Simulation summary

LaCuSnS3 [P2_1/m, no. 11] (under biaxial strain of -1% in the (001) plane) was studied in r2SCANh, where its theoretical band gap equals 2.0 eV.
Within HISS+SOC, Cd4PbS3Te2 [R3m] (on the lattice of Cd4HgS3Te2) is found to have a theoretical band gap of 1.1 eV.
Within GW (G0W0@HSE06), In5P3AsSb [Cm, no. 8] (under biaxial strain of +0.75% in the (001) plane) is found to have a theoretical band gap of 0.8 eV.
Cd2Hg2ZnSe5 [R3m, no. 160] (under biaxial strain of +1.2% in the (10-10) plane) was studied in r2SCAN0, where its theoretical band gap equals 1.4 eV.
Within hybrid DFT (HSE06), Nb2TiAlC2 [P6_3mc, no. 186] is found to have a theoretical band gap of 0.0 eV.
Within HISS, Ta2SiC [Immm] is found to have a theoretical band gap of 0.0 eV.
Within HISS, CdVO3 [Cmcm, no. 63] is found to have a theoretical band gap of 4.3 eV.
Within DFT (PBEsol), fluorite-type CoSi2 [Fm-3m] (-3% uniaxial strain along [111]) is found to have a theoretical band gap of 0.0 eV.
K5AgO2S [P4/mmm, no. 123] was studied in hybrid DFT (HSE06), where its theoretical band gap equals 2.9 eV.
MgTaRh2 [P4/mmm, no. 123] (same cell size and shape as MgWRh2) was studied in DFT (r2SCAN), where its theoretical band gap equals 0.0 eV.
Lu2Se3 [C2/c] was studied in DFT (PBEsol), where its theoretical band gap equals 1.0 eV.
Within AM05, Ru4CuAl5 [P4/mmm, no. 123] is found to have a theoretical band gap of 0.0 eV.
hcp K [P6_3/mmc, no. 194] was studied in vdW-DF-cx, where its theoretical band gap equals 0.0 eV. Experiment gives K (Im-3m) a band gap of 0 eV (a metal, no gap).
BaSrZnF6 [Imm2, no. 44] was studied in GW (G0W0@r2SCAN), where its theoretical band gap equals 8.1 eV.
Within PBEsol+SOC, Fr2TlGaCl6 [Fm-3m, no. 225] is found to have a theoretical band gap of 2.1 eV.
Mg2BeO3 [Cc, no. 9] was studied in DFT (r2SCAN), where its theoretical band gap equals 5.0 eV.